First-principles data

DFT-LDA predicts that antifluorite Mg2Sn (Fm-3m, no. 225) has a volume per atom of 25 Å3/atom. In the lab, Mg2Sn (Fm-3m) shows a volume of 25.80 Å³/atom (diffraction).
HISS+SOC gives La3CoSn (Pm-3m, no. 221) (biaxially strained by -1.6% in the (111) plane) a volume per atom of 29 Å3/atom.